Crystal	Space group	Case	Functional	Remark	Result	experiment
AuCd5Ga4	R-3m	-	DFT-PBEsol	-	elastic stiffness c33 61.85 GPa; elastic stiffness c44 9.80 GPa; polycrystalline Poisson's ratio ν (Hill average) 0.406; polycrystalline longitudinal elastic wave velocity v<sub>l</sub> 2.971 km s⁻¹; polycrystalline transverse sound velocity 1.183 km s⁻¹; Debye temperature from elastic constants 148.5 K	-
C6H18BGaO	P21/c	at 2 GPa	TM	-	m<sub>e</sub>* 0.98 m_e	-
Sr3Fe2O4I2	I4/mmm	-	hybrid DFT (HSE06)	-	max. atomic spin moment m<sub>s</sub> 3.739 μB	-
Co<sub>2</sub>V<sub>3</sub>	C2/c	-	optPBE-vdW	-	theoretical electronic band gap 0.0 eV	-
SiGe<sub>3</sub>	P3m1	+1.5% biaxial strain parallel to (0001)	Tersoff (force field)	-	V/N 22 A^3/atom	-
TiMo2Mn	F-43m	-	PBEsol+SOC	-	D(E) averaged from about 0.2 eV below to about 0.2 eV above E<sub>F</sub> 0.702 states/eV per atom	-
PdV<sub>2</sub>	Cmmm	-	DFT (r2SCAN)	-	theoretical electronic band gap 0.0 eV	-
SiC2N4	Pn-3m	+1% biaxial strain in the (001) plane	DFT-PBEsol	-	V/N 21 A^3/atom	-
GaBr<sub>2</sub>I	P6<sub>3</sub>/mmc	-	DFT (r2SCAN)	-	theoretical E<sub>g</sub>^dir 1.435 eV	-
Bi<sub>4</sub>HgZnRb<sub>4</sub>Cs<sub>4</sub>	C2/m	at a pressure of 1.5 GPa	hybrid DFT (HSE06)	-	theoretical electronic band gap 1.0 eV	-
Sb<sub>2</sub>AsTe	C2/m	P2/m site ordering, fraction of unlike pairs = 50%	hybrid DFT (HSE06)	-	theoretical electronic band gap 0.0 eV	-
AgYSe<sub>2</sub>	R-3m	-	SevenNet-0 (machine-learned potential)	-	lowest zone-center optical phonon frequency (negative if imaginary) 17.29 cm^-1	-
Cu2PbS2Te	Imm2	-	MACE-MPA-0 (machine-learned potential)	doubtful: it relaxed to a cell whose proportions differ from the given one's by over 8%	lowest zone-center optical phonon frequency (negative if imaginary) 30.72 cm^-1	-
Ga<sub>4</sub>Ni<sub>2</sub>CoCa	R-3m	-1.5% biaxial strain parallel to (10-10)	DFT (r2SCAN)	-	perpendicular strain ε<sub>⊥</sub> along the (10-10) normal 1.245 %	-
w-InN	-	-	GFN1-xTB (tight binding)	-	V/N 17 A^3/atom	volume 15.39 Å³/atom (diffraction)
Al<sub>3</sub>Ga<sub>2</sub>PAs<sub>4</sub>	Imm2	-	LAK	-	directionally averaged hole effective mass (harmonic mean) 0.259 m_e	-